| Formula | Space group | System | Method | Remark | Result | experiment |
|---|---|---|---|---|---|---|
| Ti | P63/mmc | F trapped at a vacancy | PBEsol on rescaled r2SCAN geometries | not checked against measurements | base-10 logarithm of the number of vacancies per host atom needed to bind half of the fluorine atoms at 100 °C -9.4; base-10 logarithm of the number of vacancies per host atom needed to bind half of the fluorine atoms at 400 °C -5.6; base-10 logarithm of the number of vacancies per host atom needed to bind half of the fluorine atoms at 800 °C -3.8 | - |
| Nb | Im-3m | free-standing 0.66 nm thick (100) film, 4 atomic layers | RPBE on rescaled r2SCAN geometries | functionals differ widely on its moments | N(E<sub>F</sub>) 1.57 states/(eV atom) | - |
| the gas-phase ion-pair formation e⁻ + MoO2FCl → MoO2F⁺ + Cl⁻ + e⁻ | - | - | r2SCAN-D4//ωB97X-D3(BJ) | not checked against measurements | 0 K thermochemical threshold energy 10.33 eV | - |
| [Ga(C<sub>6</sub>H<sub>5</sub>O<sub>3</sub>)(H<sub>2</sub>O)<sub>4</sub>]²⁺(aq) | - | octahedral, singlet, ligand bound by 1 carbonyl O and 1 phenolic O; ligand, in any protonation state: maltolate | B3LYP-D4/C-PCM with no outer waters | - | harmonic frequency of the highest-energy normal mode 3794 cm⁻¹ | - |
| H-transfer step from adsorbed HCOOH to the Ir(111) surface, HCOOH* → HCOO* + H* | - | - | rev-vdW-DF2 | not checked against measurements | ΔE<sub>rxn</sub> (species adsorbed separately) -0.62 eV | - |
| O<sub>2</sub> interstitial in amorphous In-Zn oxide with a cation ratio of In:Zn = 1:2 | - | at a site beside a void where it rests at charge 0 as a triplet O2 molecule, with O bonded to In at 2.52 Å, In at 2.55 Å, and O bonded to Zn at 2.49 Å | DD-PBE0 | a learned potential made the glass; not checked against measurements, and a related check on crystals missed; one site in one model; includes a lasting rearrangement of the glass | trap depth E<sub>c</sub> − E<sub>t</sub> (0/2-) 1.05 eV; trap depth E<sub>c</sub> − E<sub>t</sub> (-/2-) 1.01 eV | - |
| amorphous In-Ga-Zn oxide (In:Ga:Zn = 1:3:6) | - | O atom (bonded to 1 Ga and 3 Zn; 3.30 Å from the defect) at interstitial H (charge +1; as a hydroxyl; nearest metals Zn at 2.4 Å, Ga at 2.5 Å, Zn at 2.6 Å, Zn at 2.8 Å and Zn at 2.9 Å) | HSE06 on r2SCAN geometries | such values missed their lab check; a learned potential made the glass | C_Q(¹⁷O) 2.72 MHz | - |
| shorted LaNiO<sub>3</sub>(001)/BaTiO<sub>3</sub>(001)/LaNiO<sub>3</sub>(001) MFM stack (tetragonal P4mm ferroelectric, LaO electrode termination) | - | 17 cation planes thick, ending in TiO2, cubic perovskite LaNiO3 strained to fit the film, abrupt single-domain model | r2SCAN+rVV10 | not checked against measurements | second in-plane principal strain ε<sub>2</sub> of the electrode lattice-matched to the film (tension positive) 4.5 %; higher principal epitaxial strain of the electrode on the film (tensile positive) 4.5 % | - |
| antimony–thallium neutral-atom pair in isolation | - | lowest electronic state found, relative to the separate atoms | scalar-relativistic Hartree-Fock | not checked against measurements; lacks spin-orbit coupling, which matters here | interaction energy at a separation of 1.2 Å 150.4 eV; interaction energy at a separation of 1.3 Å 97.85 eV; interaction energy at a separation of 1.4 Å 64.38 eV; interaction energy at a separation of 1.5 Å 42.79 eV; interaction energy at a separation of 1.6 Å 28.69 eV; interaction energy at a separation of 1.8 Å 13.18 eV | - |
| reaction cyclo[CCHCHCHCH]* → CHCHCHCCH* on Si-terminated MnP-type RhSi(011) (axes b < a < c) | - | - | RPBE//rev-vdW-DF2 | - | forward activation barrier from the adsorbed reactant 1.34 eV | - |
| the reaction SiH3OC(CH3)(CHC(CH3)(O))* → SiH2OC(CH3)(CHC(CH3)(O))* + H* on Rh(211) | - | - | r2SCAN+rVV10//rev-vdW-DF2 | the same calculation in rev-vdW-DF2 missed its lab check; a lower, chelated state may have been missed; it probably has a faster way to split; the saddle is mainly another motion than the bond's breaking; the slab's lower magnetic state isn't used | forward activation barrier from the adsorbed reactant 0.08 eV | - |
| adsorbate-free Ru(0001) against model SiOCH (methylated a-SiO<sub>2</sub>, 2.8 Si-bound CH<sub>3</sub> and 1.4 OH per square nanometre) | - | initial uptake of bis(2,4-dimethylpentadienyl)ruthenium after the inhibitor bis(dimethylamino)dimethylsilane (100 Pa; a layer with a one-molecule gap in each cell wherever it stays, which leaves SiOCH with none), precursor at 10 Pa | transition-state theory on optB88-vdW//r2SCAN+rVV10 (no better than guessing on published processes) | r2SCAN+rVV10 missed its lab check on sticking probabilities; first steps on ideal surfaces, not a film's selectivity; one patch of a glass that a learned potential made; the slab may have a lower form; this approach missed its lab check on selectivity; uptake on Ru(0001) may be too high; uptake on SiOCH may be too low | log10[uptake rate on Ru(0001) / uptake rate on SiOCH] at 150 °C 7.7; log10[uptake rate on Ru(0001) / uptake rate on SiOCH] at 250 °C 6.9; log10[uptake rate on Ru(0001) / uptake rate on SiOCH] at 350 °C 5.8 | - |
| bare TiN(100) | - | bis(tert-butylimido)bis(dimethylamido)molybdenum adsorbed on a full inhibitor layer of bis(dimethylamino)dimethylsilane (bound by SiMe2(NMe2)2 → SiC4H12N* + C2H6N*; 1.1 per nm²), 1.78 nm² cell | transition-state theory on r2SCAN+rVV10 | not checked against measurements; with estimated vibrations | E<sub>a</sub>(molecular desorption, 250 °C) in the Arrhenius rate law 0.79 eV; lg(A/s⁻¹) for desorption of the undissociated molecule, T = 250 °C 19.7; base-10 logarithm of the rate constant for desorption of the intact molecule in s⁻¹ at 150 °C 10.3; base-10 logarithm of the rate constant for desorption of the intact molecule in s⁻¹ at 250 °C 12.1 | - |
| reaction [Cr(H<sub>2</sub>O)<sub>6</sub>]³⁺ + Cl⁻ ⇌ [CrCl(H<sub>2</sub>O)<sub>5</sub>]²⁺ + H<sub>2</sub>O in aqueous solution | - | - | ωB97M-V/SMD//B3LYP-D4 with 12 explicit outer waters | this method missed its lab check; the method's mean absolute error on like measurements is 1.8 log units | binding constant expressed as log10 K at 25 °C -0.4; Δ<sub>r</sub>G⦵(25 °C) 2.4 kJ mol⁻¹ | - |
| SrTiO<sub>3</sub> | Pm-3m | cubic perovskite structure, in shear on (110) along [1-10], other stresses relaxed | r2SCAN | this method missed its lab check; in r2SCAN the structure is unstable, or nearly so, even before it's strained; earlier instabilities weren't tested | ideal shear strength (first maximum of the true stress) 23.3 GPa | - |
| Mo_5 cluster on bare TaN(100) with a distorted cubic structure of the substrate | - | unreacted with the surface | r2SCAN+rVV10 | this method missed its lab check; rests on an intact structure that is metastable against reacting with the surface; the program warned about an electronic state; the slab's magnetism may be an artefact; a soft, vacancy-free slab, unlike the real crystal | energy of the heaped or upright form less the flat-lying form -0.05 eV | - |
| adsorbate-free Pt(111) | - | one impact of a neutral 14.3 eV Xe atom, incident at 45° from the normal, on a line that passes 1.61 Å from Pt at the top and 0.84 Å from Pt at the top, slab at 0 K, depths below the host's highest atom, negative above it | r2SCAN molecular dynamics | one trajectory, not a mean | increase in potential energy at t = 323.4 fs 1.87 eV | - |
| AlCl3 on F- and NH-terminated β-Si3N4(0001) (6.0 and 6.0 per nm², respectively) | - | coverage 0.67 per nm², intact | r2SCAN+rVV10 | not checked against measurements | adsorption energy using one-half the total energy of free Al<sub>2</sub>Cl<sub>6</sub> as the zero -0.36 eV | - |
| electron-impact ion-pair formation from gas-phase MoO(NH<sub>2</sub>)<sub>2</sub> giving Mo(NH<sub>2</sub>)<sub>2</sub>⁺ and O⁻ | - | - | B2GP-PLYP-D3(BJ)//ωB97X-D3(BJ) | not checked against measurements; a ground state's spin is unsure | 0 K thermochemical threshold energy 12.24 eV | - |
| SiClCH3(a) → CH3(a) + SiCl(a) on the cobalt (0001) surface | - | - | RPBE//rev-vdW-DF2 | - | forward activation barrier from the adsorbed reactant 0.94 eV | - |
| second transition state in the aqueous cleavage of the Si-O bond of Si(OSiH3)2(CH3)-OSiH3 (a cluster model of a low-k organosilicate) by water (helped by H2PO4⁻) | - | 3 further explicit waters, etchant at 1 mol/L, associative path; at this point: H transfer | ωB97M-V/SMD//B3LYP-D4 | - | Si(central)–O(leaving) Wiberg index 0.48; IAO partial charge of the central Si 1.76 e; IAO charge on the leaving O -0.99 e | - |
| RuTi | Pm-3m | - | PBEsol on rescaled r2SCAN geometries | - | ΔE<sub>f</sub> -0.8 eV per atom | formation enthalpy = -154 kJ/mol, or -0.798 eV per atom (by calorimetry) |
| Li and Zr co-doped wurtzite GaN (4.17% and 8.33% of cation sites, respectively) | - | stress-free, one quasi-random Ga42Zr4Li2N48 cell, uniform polarization reversal through the layered hexagonal structure | r2SCAN | the same calculation in r2SCAN+rVV10 missed its lab check; real films switch at far lower fields | intrinsic E<sub>c</sub> from the steepest slope of the path (forward) 31.7 MV/cm; intrinsic coercive field from max. dE/dP along the path, backward switching 30.5 MV/cm | - |
| gas-phase reaction WCl5 + Si(OH)(OSiH3)3 → W(OSi(OSiH3)3)Cl4 + HCl | - | second reactant: a molecular model of a lone silanol; surface modeled: silica | ωB97X-D3(BJ) | - | distance between the newly bonded W and O atoms in the first product 1.79 Å; MBO of the newly formed W–O bond in product 1 1.28; q_W (Hirshfeld, product 1) 0.61 e; length of the newly formed H–Cl bond in the second product 1.28 Å; H-Cl Mayer BO (bond formed, product 2) 0.99 | - |